## hexagonal titanium(III) phosphide (P63/mmc)
isotropic Eliashberg theory in PBEsol results
T_c (isotropic Migdal–Eliashberg): 0.0 K

## rhombohedral ScRbSe2 (R-3m)
r2SCAN+rVV10 results
theoretical density: 4.42 g/cm^3
E_compound − E_competing phases: -80 meV per atom
crystal binding energy relative to isolated atoms: 4.48 eV/atom

## tetragonal CuTi4Ge (I422)
DFT (r2SCAN) results
maximum local moment m_max: 0.54 Bohr magnetons
μ_0M: 0.00 T
magnitude of the spin polarisation P at the Fermi energy: 0.0 %
energy gain of the FM state over the most stable alternative spin configuration: -14.3 meV per magnetic atom

## monoclinic zirconium(II) bromide (C2/m)
DFT (r2SCAN) results
high-frequency relative permittivity: 10.57

## tetragonal SnIn2ZnN4 (I-42m)
DFT (r2SCAN) results
E_form: -0.07 eV/atom

## cubic Cu6GeWS8 (F-43m)
hybrid DFT (HSE06) results
theoretical band gap: 1.68 eV

## tetragonal SbB4As3O16 (P-4)
r2SCAN+rVV10 results
mean atomic volume: 11.6 Å^3/atom

## tetragonal niobium monophosphide (I41md)
DFT (r2SCAN) results
theoretical band gap: 0.00 eV
experiment: band gap 0 eV (a metal, no gap)

## orthorhombic PdK2As (Cmcm)
DFT (PBEsol) results
maximum local moment m_max: 0.11 Bohr magnetons
μ_0M: 0.04 T
magnitude of the spin polarisation P at the Fermi energy: 18 %

## hexagonal Sn5Nb3Cs2Br (P-6m2)
DFT (r2SCAN) results
theoretical density: 5.04 g/cm^3
E_compound − E_competing phases: 127 meV per atom
crystal binding energy relative to isolated atoms: 3.91 eV/atom
Fermi-level density of states: 0.44 per eV per atom

## hexagonal MoIn2S2 (P-6m2), wavelength: 633, thickness: 10
r2SCAN+rVV10, from the optical spectrum results
free-carrier plasma frequency ω_p: 5.21 eV

## tetragonal ReV2LiO9 (P4/n)
DFT (r2SCAN) results
total magnetic moment per atom: 0.00 μB/atom

## Ag2CdTeI2 (Imm2)
r2SCAN+rVV10 results
m_e*: 0.17 m0

## SrAl2Te4 (I422)
r2SCAN+rVV10 results
pressure derivative of the average refractive index (dn/dP): 45.61 10⁻³ per GPa
largest stress-optical coefficient: 25.1 per TPa
maximum M_2 (longitudinal acoustic mode): 81.61 10⁻¹⁵ s³/kg
maximum n⁷p²/(ρv) for Brillouin scattering: 1937 10⁻⁹ m² s/kg

## rhombohedral CrAl2O6 (R3m)
DFT (r2SCAN) results
theoretical density: 3.24 g/cm^3
crystal binding energy relative to isolated atoms: 5.58 eV/atom

## orthorhombic Fe2Ge (Pbcm)
DFT (r2SCAN) results
theoretical density: 8.05 g/cm^3
E_compound − E_competing phases: 110 meV per atom
crystal binding energy relative to isolated atoms: 4.36 eV/atom
Fermi-level density of states: 0.64 per eV per atom

## LiHg2TaF8 (C2/c)
hybrid DFT (HSE06) results
theoretical band gap: 4.95 eV

## Li2Zr(CN2)3 (R-3c)
r2SCAN+rVV10 results
mean atomic volume: 11.3 Å^3/atom

## PtIn (P6/mmm)
r2SCAN+rVV10 results
mean atomic volume: 20.3 Å^3/atom

## tetragonal lead(IV) fluoride (I4/mmm)
r2SCAN+rVV10 results
total magnetic moment per atom: 0.00 μB/atom

## monoclinic Zn(HCO2)(OH) (Cc)
DFT (r2SCAN) results
high-frequency relative permittivity: 2.66
lowest Γ-point optical vibrational wavenumber: 42 1/cm
highest optical phonon frequency for q → 0 including the nonanalytic term: 3766 1/cm

## hexagonal beryllium difluoride (P63mc)
r2SCAN+rVV10 results
remark: without LO-TO splitting
ω_max(Γ): 980 1/cm

## tetragonal RhLaSi3 (I4mm)
r2SCAN, Reuss's bound at 300 K results
bulk modulus in the Reuss approximation at room temperature from the r2SCAN meta-GGA: 116.9 GPa

## Nb4BCS2 (P-3m1)
DFT (r2SCAN) results
E_form: -0.98 eV/atom